{"formula": "Sc3O", "sg": "R-3c", "xc": "HSE", "density of states N(E) averaged over approximately EF ± 0.2 eV [states/eV per atom]": 0.818}
{"formula": "In4NP2As", "sg": "Cm", "xc": "GGA-PBEsol", "enthalpy of formation [eV atom⁻¹]": -0.05}
{"formula": "GeTiO4", "sg": "Cmmm", "case": "on the lattice of GeSiO4", "xc": "CAM-B3LYP", "theoretical Eg (direct) [eV]": 6.475}
{"formula": "SnSi7", "sg": "Cm", "case": "biaxially strained by +1.6% in the (001) plane", "xc": "GFN1-xTB (tight binding)", "remark": "without LO-TO splitting", "highest-frequency Γ mode without LO–TO splitting [1/cm]": 456}
{"formula": "K2TeO4", "sg": "I4/mmm", "xc": "HSE", "cell length a [Å]": 3.949, "c-axis lattice parameter [Å]": 13.41, "ρ [g/cc]": 4.285, "mean distance to the closest neighbouring atom [Å]": 2.140}
{"formula": "Pb2CdSnTe4", "sg": "P4mm", "case": "biaxially strained by -1.6% in the (110) plane", "xc": "GGA-PBEsol", "density of states N(E) averaged over approximately EF ± 0.2 eV [states/eV per atom]": 0.130, "strain energy per atom [meV atom⁻¹]": 6.791, "mean in-plane stress σ∥ (positive = tensile) [GPa]": -2.268}
{"formula": "LuCu2", "sg": "Fd-3m", "xc": "MS2", "remark": "doubtful: it includes the strain energy of another functional's geometry", "enthalpy of formation [eV atom⁻¹]": -0.18}
{"formula": "LaYSc2Au4Ga4", "sg": "C2/m", "xc": "GGA-PBEsol", "theoretical bandgap [eV]": 0.00}
{"formula": "In3Ga2P2Sb3", "sg": "R3m", "case": "uniaxially strained by +1% along [0001]", "xc": "LDA", "cell volume per atom [A^3/atom]": 28.0}
{"formula": "Pb2GeSiTe8", "sg": "C2/m", "xc": "MACE-MPA-0 (machine-learned potential)", "enthalpy of formation [eV atom⁻¹]": 0.02}
{"formula": "Mg3S2Se", "sg": "Cc", "xc": "HSE", "theoretical bandgap [eV]": 4.07}
{"formula": "orthorhombic LaTaO4", "experiment": "LaTaO4 (monoclinic P21/c): electronic permittivity = 4.63 (ceramic, 300 K, infrared reflectivity fit)", "xc": "HLE16", "direction-averaged optical dielectric constant": 5.623, "polarization-averaged long-wavelength refractive index": 2.371}
{"formula": "chalcopyrite MgSiAs2", "sg": "I-42d", "xc": "r²SCAN", "softest optical mode frequency at q = 0 (negative if unstable) [1/cm]": 85.84, "mean phonon thermal conductivity κph at a temperature of 300 K [W/mK]": 21.07, "in-plane (⊥ c) lattice thermal conductivity at 300 K [W/mK]": 21.01, "lattice thermal conductivity parallel to c (300 K) [W/mK]": 21.19, "directionally averaged lattice thermal conductivity at 300 K without isotope scattering [W/mK]": 21.32}
{"formula": "Ga5AlPBi5", "sg": "P3m1", "xc": "GGA-PBEsol", "compression modulus [GPa]": 45}
{"formula": "BaPd2P2", "sg": "P4/mmm", "xc": "HSE03+SOC", "cell volume per atom [A^3/atom]": 21.0}
{"formula": "CsRbS", "sg": "R-3m", "xc": "HSE", "enthalpy of formation [eV atom⁻¹]": -1.07}